Simulation summary

When I substituting for Se (site 3 of 3) in a sheet of W2MoS3Se3 (16.7% I) is calculated with DFT (PBE), the thickness t measured between outermost atomic centres is 3.838 angstrom, the ⟨d⟩ from the doped site to its 3 NNs is 2.854 angstrom and the per-atom area change ΔA/A0 is 0.882 %.
We ran DFT (PBEsol) on Si6GeC5 [C2] and found that its mean interatomic distance between germanium and its 4 nearest neighbouring atoms is 2.172 angstrom and its mean interatomic distance between carbon and its 4 nearest neighbouring atoms is 1.870 angstrom.
When a sheet of GeSb2Te4 [R3m] (1 layer) is calculated with HSE06 hybrid DFT (remark: doubtful), the conduction band minimum below the vacuum level is 4.78 eV.
When Li [Im-3m] is calculated with DFT (PBEsol), the DOS within ~0.4 eV of EF is 0.488 states/eV per atom, the G_Hill is 4.31 GPa, the polycrystalline Young's modulus (Hill) is 11.71 GPa, the elastic stiffness coefficient c11 is 14.82 GPa, the elastic stiffness coefficient c12 is 13.29 GPa and the elastic stiffness coefficient c44 is 10.97 GPa. As measured, it has a shear modulus of 4.3 GPa (bcc), a Young's modulus of 11.47 GPa (bcc, 83 K), a C11 of 13.42 GPa (bcc, single crystal, 298 K), a C12 of 11.28 GPa (single crystal, 300 K) and a C44 of 9.6 GPa (single crystal).
We ran r2SCAN meta-GGA on a nitrogen-on-oxygen substitution (N_O) (site 3 of 5) in Sc2GeSiO7 [Cm] (14.3% N) and found that its net spin magnetic moment per cell is 1 μ_B.
When a (010) slab of TiSi2 (titanium disilicide) (about 8 Å thick, with Ge for the outermost Si) is calculated with DFT (PBE), the DOS within ~0.2 eV of EF is 0.561 states/eV per atom.
We ran DFT (PBEsol) on BaSrZnAs2 [P3m1] and found that its elastic stiffness coefficient c44 is 28.45 GPa.
When the (0 1 0) surface plane of ordered Mg0.8Cd0.2O [Immm] (8.8 Å film) is calculated with HSE06 hybrid DFT, the computed Eg is 3.50 eV.
We ran DFT (PBEsol) on HfZrTi2O8 [Imm2] and found that its hole effective mass mh* harmonically averaged over directions is 2.148 m₀, its highest Γ-point phonon frequency of the simulation cell is 795.9 1/cm and its enthalpy of mixing ΔH_mix from the I41md end members HfTiO4 and ZrTiO4 is 0.418 meV atom⁻¹.
When a neutral monovacancy (V_C) in 3R graphite (carbon) (32-atom cell, from the pure elements) is calculated with AIREBO (force field) (remark: doubtful: it includes the strain energy of another functional's geometry), the formation energy is 7.86 eV. Experiment gives C (graphite, P63/mmc) a vacancy formation energy of 7 eV (for C).
When MgSn5O6 [Cm] is calculated with PBE+D3(BJ), the length of lattice vector a is 10.83 angstrom, the b lattice parameter is 5.431 angstrom, the lattice constant c is 7.182 angstrom, the calculated density is 5.713 g/cm^3, the average nearest-neighbor distance is 2.129 angstrom and the conventional-cell β is 100.9 degrees.
We ran r2SCAN+rVV10 on a manganese-on-copper substitution (Mn_Cu) in CuGaSiO4 [Cc] (1 in 6) (remark: doubtful: the moment doesn't fit the electron count, so bands are partly filled on this k-mesh) and found that its net spin magnetic moment per cell is 4.787 μ_B and its maximum site-projected spin moment is 3.985 μ_B.
When the (11-20) surface plane of In2GaSb3 [P3m1] (6.8 Å film) is calculated with DFT-LDA, the E_vac − E_VBM is 4.70 eV.
We ran DFT (PBEsol) on Cd4SnSiO8 [F-43m] and found that its transverse sound velocity vt of the polycrystalline aggregate is 2.414 km s⁻¹ and its Debye temperature ΘD from the average sound velocity is 346.4 K.
When a (101) film of BaFe2As2 (about 8 Å thick, with Bi for the outermost As) is calculated with DFT-LDA (remark: doubtful: the cells may be in different spin or electronic states, so their differences needn't come from the stated change), the net magnetic moment μ is 0.91 μB/atom.
When a (001) slab of ScSb (scandium antimonide) (about 12 Å thick, with Lu for the outermost Sc) is calculated with DFT (PBE), the average nearest-neighbor distance is 2.951 angstrom, the thickness t measured between outermost atomic centres is 9.360 angstrom and the nearest-neighbour separation between a substitutional atom and the host film is 2.947 angstrom.